Computed values

HSE06@PBE gives the point defect Se<sub>S</sub> (site 1 of 3) in ordered MoS<sub>0.75</sub>Te<sub>1.25</sub> in P1 (substitution level 1/6) a calculated widest gap near the Fermi level of 0.881 eV and a calculated gap between filled and empty levels of 0.881 eV.

hybrid DFT (HSE06) gives the neutral point defect S<sub>i</sub> in K<sub>2</sub>AgVS<sub>4</sub> (potassium silver vanadium sulfide) in C2/c (supercell of 32 atoms) a calculated widest gap near the Fermi level of 2.069 eV and a calculated gap between filled and empty levels of 2.069 eV.

Measurements on undoped TiO2 (rutile, P42/mnm) find a band gap of 3.0 eV (bulk). DFT (r2SCAN) gives Co substituting for Ti in rutile TiO2 in P42/mnm (1 in 16) (remark: doubtful) a calculated widest gap near the Fermi level of 1.063 eV.

In experiments on undoped NiC2N2S2 (C2/m), the band gap is 2.5 eV (powder, diffuse reflectance). PBEsol+SOC gives the point defect Ga<sub>Ni</sub> in NiC<sub>2</sub>N<sub>2</sub>S<sub>2</sub> in C2/m (substitution level 1/4) (remark: doubtful) a calculated widest gap near the Fermi level of 0.555 eV.

In experiments on Zn2TiO4 (cubic inverse spinel, Fd-3m), the optical gap is 3.44 eV (direct Tauc plot, phase assigned within multiphase powder, diffuse reflectance Tauc plot). hybrid DFT (HSE06) gives ordered inverse spinel Zn<sub>2</sub>TiO<sub>4</sub> a calculated widest gap near the Fermi level of 4.139 eV and a calculated gap between filled and empty levels of 4.139 eV.

Experiment gives WTe2 (Pmn21) a band gap of 0.07 eV (nanostructure, 1 layer, micro-focus laser ARPES at 30-40 K). hybrid DFT (HSE06) predicts that Ru substituting for W in 2H-WTe2 in P63/mmc (12.5% Ru) has a calculated widest gap near the Fermi level of 0.683 eV and a calculated gap between filled and empty levels of 0.683 eV.

hybrid DFT (HSE06) gives HoBi<sub>2</sub>O<sub>4</sub>Cl in P4/mmm a calculated widest gap near the Fermi level of 2.425 eV, a calculated gap between filled and empty levels of 2.425 eV and a largest spin moment on one atom of 3.961 μB.

CAM-B3LYP gives the neutral point defect Vac<sub>Be</sub> in RbBeCl<sub>3</sub> (rubidium beryllium chloride) in Cmc2<sub>1</sub> (supercell of 30 atoms) a calculated widest gap near the Fermi level of 6.772 eV and a calculated gap between filled and empty levels of 6.772 eV.

When In0.4Ga0.6P (alloy, F-43m) is measured, the band gap is 1.85 eV (approximate; 30-35 nm film made by In ion implantation of GaP(111) and annealing). r²SCAN+rVV10 gives the neutral point defect Vac<sub>Ga</sub> (site 2 of 2) in ordered In<sub>0.4</sub>Ga<sub>0.6</sub>P in I-4m2 (supercell of 30 atoms) (remark: doubtful: the moment doesn't fit the electron count, so bands are partly filled on this k-mesh) a calculated widest gap near the Fermi level of 0.925 eV and a calculated gap between filled and empty levels of 0.000 eV.

hybrid DFT (HSE06) predicts that Cd on the Na site in Fr2NaRhF6 in Fm-3m, No. 225 (1-in-4 replacement) (remark: doubtful: a hybrid seldom loses a moment, so this one has probably kept a false state from its start) has a calculated widest gap near the Fermi level of 2.705 eV, a calculated gap between filled and empty levels of 0.000 eV, a net spin moment of the cell of 0.000 μB and a largest spin moment on one atom of 0.000 μB.

DFT-LDA gives a neutral Te vacancy (6-fold site) in Ba2Bi2O2Te3 in C2/m (27-atom cell) a calculated widest gap near the Fermi level of 0.794 eV and a calculated gap between filled and empty levels of 0.794 eV.

In the lab, undoped GaAs0.25Sb0.75 (alloy, F-43m) shows a band gap of 0.68 eV (polycrystal, 300 K, optical). hybrid DFT (HSE06) predicts that the point defect Sn<sub>As</sub> in ordered GaAs<sub>0.25</sub>Sb<sub>0.75</sub> in I-42m (substitution level 1/4) has a calculated widest gap near the Fermi level of 0.469 eV and a calculated gap between filled and empty levels of 0.000 eV.

In the lab, CuAlTe2 (I-42d) shows a band gap of 2.18 eV (single crystal, 80 K, absorption edge from transmission and reflection). HLE17 predicts that CuAlTe2 in I-42d has a calculated widest gap near the Fermi level of 1.816 eV and a calculated gap between filled and empty levels of 1.816 eV.

hybrid DFT (HSE06) gives the neutral point defect S<sub>i</sub> in In<sub>2</sub>Ga<sub>3</sub>P<sub>3</sub>S<sub>3</sub> in Pm (supercell of 33 atoms) a calculated widest gap near the Fermi level of 2.186 eV and a calculated gap between filled and empty levels of 2.186 eV.

TPSSh predicts that the point defect Pb<sub>Sr</sub> in ordered Ba<sub>0.5</sub>Sr<sub>0.5</sub>AgTeF in P4mm (substitution level 1/4) has a calculated widest gap near the Fermi level of 1.971 eV and a calculated gap between filled and empty levels of 1.971 eV.

hybrid DFT (HSE06) predicts that the point defect Mg<sub>In</sub> in InGa<sub>4</sub>AlP<sub>6</sub> (indium gallium aluminum phosphide) in C2 (substitution level 1/4) has a calculated widest gap near the Fermi level of 2.244 eV and a calculated gap between filled and empty levels of 0.000 eV.

hybrid DFT (HSE06) predicts that Rb<sub>2</sub>Ag<sub>2</sub>HfS<sub>4</sub> (rubidium silver hafnium sulfide) in C222 has a calculated widest gap near the Fermi level of 2.775 eV and a calculated gap between filled and empty levels of 2.775 eV.

hybrid DFT (HSE06) gives Se substituting for S in CdZn2STe2 in P3m1 (1 in 9) a calculated widest gap near the Fermi level of 1.634 eV and a calculated gap between filled and empty levels of 1.634 eV.

N12-SX gives Ga3Al4N7 in C2/m a calculated widest gap near the Fermi level of 3.570 eV and a calculated gap between filled and empty levels of 3.570 eV.

In experiments on undoped CdSe (hexagonal, P63mc), the band gap is 1.8 eV. sX-LDA gives the point defect Mn<sub>Cd</sub> in hexagonal CdSe (substitution level 1/18) a calculated widest gap near the Fermi level of 1.309 eV, a calculated gap between filled and empty levels of 1.309 eV, a net spin moment of the cell of 5 μB and a largest spin moment on one atom of 4.682 μB.

In experiments on undoped MgTiO3 (R-3), the band gap is 3.7 eV (298 K). DFT (PBEsol) predicts that the point defect Y<sub>Mg</sub> in geikielite (MgTiO<sub>3</sub>) (substitution level 1/8) has a calculated widest gap near the Fermi level of 3.524 eV and a calculated gap between filled and empty levels of 0.000 eV.

r²SCAN0 gives Al<sub>4</sub>NP<sub>2</sub>As in Pmm2 a calculated widest gap near the Fermi level of 2.432 eV and a calculated gap between filled and empty levels of 2.432 eV.

hybrid DFT (HSE06) predicts that the point defect B<sub>C</sub> (site 1 of 4) in ordered Sn<sub>0.125</sub>Si<sub>0.875</sub>C in C2 (substitution level 1/24) (remark: doubtful: the cell isn't fully relaxed) has a calculated widest gap near the Fermi level of 1.620 eV and a calculated gap between filled and empty levels of 0.000 eV.

hybrid DFT (HSE06) predicts that the point defect Sb<sub>Ti</sub> in Ag<sub>4</sub>TiTe<sub>4</sub> (silver titanium telluride) in I-42m (substitution level 1/4) has a calculated widest gap near the Fermi level of 1.251 eV and a calculated gap between filled and empty levels of 0.000 eV.

hybrid DFT (HSE06) gives Ir substituting for Ta in double perovskite Sr2AlTaO6 in Fm-3m (1 in 4) a calculated widest gap near the Fermi level of 2.728 eV, a calculated gap between filled and empty levels of 1.407 eV, a net spin moment of the cell of 2 μB and a largest spin moment on one atom of 1.199 μB.

DD-RSH-CAM gives the point defect Ga<sub>Ti</sub> in CsNaTiO<sub>3</sub> (cesium sodium titanium oxide) in Cmcm (substitution level 1/8) (remark: doubtful) a calculated widest gap near the Fermi level of 4.544 eV.

SCAN gives GaAl<sub>5</sub>P<sub>3</sub>As<sub>3</sub> in Pmm2 a calculated widest gap near the Fermi level of 1.641 eV and a calculated gap between filled and empty levels of 1.641 eV.

HLE16 gives Mg<sub>6</sub>ZrS<sub>8</sub> (magnesium zirconium sulfide) in I4/mmm a calculated widest gap near the Fermi level of 2.306 eV and a calculated gap between filled and empty levels of 2.306 eV.

As measured, undoped CaTiO3 (perovskite, Pnma) has a band gap of 3.49 eV (commercial sample). hybrid DFT (HSE06) gives the point defect H<sub>O</sub> (5-fold site) in orthorhombic CaTiO<sub>3</sub> (substitution level 1/24) a calculated widest gap near the Fermi level of 3.934 eV and a calculated gap between filled and empty levels of 0.000 eV.

HSE12s gives the point defect Cd<sub>Y</sub> in SrYF<sub>5</sub> (strontium yttrium fluoride) in C2/c (substitution level 1/4) a calculated widest gap near the Fermi level of 4.880 eV, a calculated gap between filled and empty levels of 3.977 eV, a net spin moment of the cell of 1 μB and a largest spin moment on one atom of 0.491 μB.

hybrid DFT (HSE06) predicts that the point defect Na<sub>Ta</sub> in Ba<sub>2</sub>LaTaO<sub>6</sub> (barium lanthanum tantalum oxide) in R-3 (substitution level 1/4) has a calculated widest gap near the Fermi level of 2.892 eV, a calculated gap between filled and empty levels of 0.000 eV and a largest spin moment on one atom of 0.501 μB.

hybrid DFT (HSE06) gives Ge substituting for In (next to 3 As and 1 P) in In2Ga3P2As3 in Cm (1 in 6) a calculated widest gap near the Fermi level of 0.963 eV and a calculated gap between filled and empty levels of 0.000 eV.